DFT results

According to GGA-PBEsol, cubic Ge1 Ir1 V1 (F-43m) has a Poisson's ratio (Hill average) of 0.351, a longitudinal speed of sound in a polycrystal of 5.208 km/s, a transverse speed of sound in a polycrystal of 2.494 km/s and an elastic Debye temperature of 331.1 K.

At the LDA+U level, ZnBi2SnO6 (R3) shows a volume of 12.7 Å³ per atom.

At the sX-LDA level, monoclinic P2 Te4 Ti1 Zr3 (Pm) shows a density of states within about 0.2 eV of the Fermi level of 0.328 states/eV per atom.

At the GGA-PBEsol level, triclinic In2 S2 Se2 Zn1 (P1) (at 8 GPa) (remark: without LO-TO splitting) shows a highest zone-center phonon of 348 cm⁻¹.

At the LDA level, tetragonal Ca2 S1 Sb2 Sr2 (I4/mmm) (on the lattice of Sr2Ca2Bi2S) shows a computed band gap of 0.71 eV.

According to GGA-PBEsol, trigonal Bi2 Mn2 Sr1 (P-3m1) (remark: not the ground state) has a lowest optical phonon at the zone centre (negative if imaginary) of 41.38 cm⁻¹.

At the HISS level, tetragonal Ge1 Se1 Sn4 Te4 (I4mm) shows a computed band gap of 0.53 eV.

According to LDA, rhombohedral Ba1 Cd1 Rh2 (R-3m) has a density of states within about 0.4 eV of the Fermi level of 0.884 states/eV per atom.

At the r²SCAN level, CaB2SiO6 (R-3) shows a volume of 9.4 Å³ per atom.

Experiment gives unstrained AlAs (zinc blende, F-43m) a highest zone-centre phonon of 363 cm⁻¹ (Raman). According to PBEsol+D4, zinc-blende AlAs (F-43m) (+2% biaxial strain in the (111) plane) (remark: without LO-TO splitting) has a highest zone-center phonon of 353 cm⁻¹.

At the r²SCAN level, Rb2CaCl4 (I4/mmm) shows a computed band gap of 5.58 eV.

At the GFN1-xTB (tight binding) level, rhombohedral Ga6 In1 P7 (R3m) (-2% biaxial strain in the (0001) plane) shows a volume of 22.2 Å³ per atom.

According to r²SCAN+rVV10+SOC, CoC2N2S2 (C2/m) (at 2 GPa) has a magnetic moment of 0.43 μB per atom.

At the GGA-PBEsol level, MgRhZn (Pm) shows a density of states within about 0.2 eV of the Fermi level of 0.328 states/eV per atom, a shear modulus (Hill average) of 37.24 GPa, a Young's modulus (Hill average) of 100.8 GPa, a Drude plasma energy (mean over directions) of 5.019 eV, a resistivity times mean free path, ρλ (mean over directions) of 13.96 10⁻¹⁶ Ω m² and a Poisson's ratio (Hill average) of 0.353.

At the G0W0+BSE level, trigonal Cd1 Cl2 H2 O2 Sr1 (P3m1) shows a binding energy of the lowest direct exciton of 0.970 eV, an energy of the lowest bright exciton of 4.941 eV and a refractive index at 589 nm with excitons of 1.768.

At the r²SCAN level, tetragonal N2 Sc1 Zr1 (P4/mmm) (-0.5% uniaxial strain along [110]) shows a volume of 11.7 Å³ per atom.